DFT results

formula & symmetry & case & theory & remark & net magnetic moment μ [μ_B/atom] & experiment \\
\hline
Ni3Pb & Pm-3m & on the lattice of Pt3Pb & revTPSS & - & 0.0 & - \\
Ca2MnO3 & Immm & - & HSE06 & - & 0.5 & - \\
Ba2CrVSO5 & I4mm & - & OFR2 & not the ground state & 0.3 & - \\
CoNi3Ag2 & P2/m & - & LDA (VWN) & - & 0.5 & - \\
CoNi & R-3m & - & HSE06 & - & 1.5 & Co0.5Ni0.5 (alloy, fcc, Fm-3m): saturation moment per atom = 1.173 μB (298 K) \\
Co2Ni3Ag & P4/mmm & - & r2SCAN+SOC & - & 1.0 & - \\
Ag2FeVS4 & Amm2 & - & vdW-DF-C09 & not the ground state & 0.1 & - \\
MnFe2Rh & I4/mmm & - & vdW-DF-cx+SOC & - & 0.7 & - \\
CrRh4CuGa2 & P4/mmm & external pressure of 10 GPa & PBEsol & - & 0.0 & - \\
cobalt diselenide (CoSe2) & Pnnm & keeping the CoTe2 lattice & PBEsol & - & 0.3 & - \\
EuLa2O4I & P4/mmm & - & r²SCAN & - & 0.8 & - \\
MnAuNi & I4mm & - & SCAN & not the ground state & 1.5 & - \\
Gd2AsO2 & I4/mmm & - & r2SCAN+SOC & - & 2.8 & - \\
HfCo2Cu & P4/mmm & - & TPSS & - & 0.2 & - \\
CrCuTe4 & P2/m & on the lattice of CrAuTe4 & HSE06 & - & 0.5 & - \\
BaIrSiO6 & P312 & -2% [11-20] uniaxial strain & r²SCAN & - & 0.3 & - \\
TiV2Mn3 & P4/mmm & keeping the TiNb2Mn3 lattice & r²SCAN & doubtful & 0.3 & - \\
Co5Al3 & Im-3m & - & OFR2 & - & 0.6 & - \\
VCr3SeS5 & P1 & - & r²SCAN & not the ground state & 1.1 & - \\
half-Heusler MnCoTe & - & -3% [111] uniaxial strain & PBEsol & - & 1.3 & - \\
Ta5Co & Cmmm & - & r²SCAN & - & 0.1 & - \\
FeNi2HgN & P4/mmm & on the lattice of FeNi2ZnN & LDA (VWN) & - & 0.3 & - \\
CdMn2ZrO6 & R3 & - & OFR2 & - & 0.8 & - \\
CrAg8 & I4/mmm & - & PBEsol+SOC & - & 0.5 & - \\
KGdPo2 & P6_3/mmc & - & HSE06 & - & 1.8 & - \\
L12 Ni3Pd & - & - & r2SCAN+SOC & - & 0.7 & Ni0.75Pd0.25 (alloy, Fm-3m): saturation moment per atom = 0.59 μB \\
Fe2CoPtNi2 & P4mm & under biaxial strain of -2.4% in the (110) plane & r²SCAN & - & 1.6 & - \\
RuAg3 & P-6m2 & - & PBEsol & doubtful & 0.1 & - \\
1T-vanadium(IV) selenide & - & under uniaxial strain of +2% in the [0001] direction, other dimensions fixed & HSE06+D3(BJ) & - & 0.3 & - \\
Mn3Pb & P4mm & keeping the Mn3Sn lattice & LDA & - & 0.0 & - \\
NiCu & Pm-3m & - & WC & - & 0.0 & - \\
PbMn2O6 & P-31m & - & LDA & not the ground state & 0.6 & - \\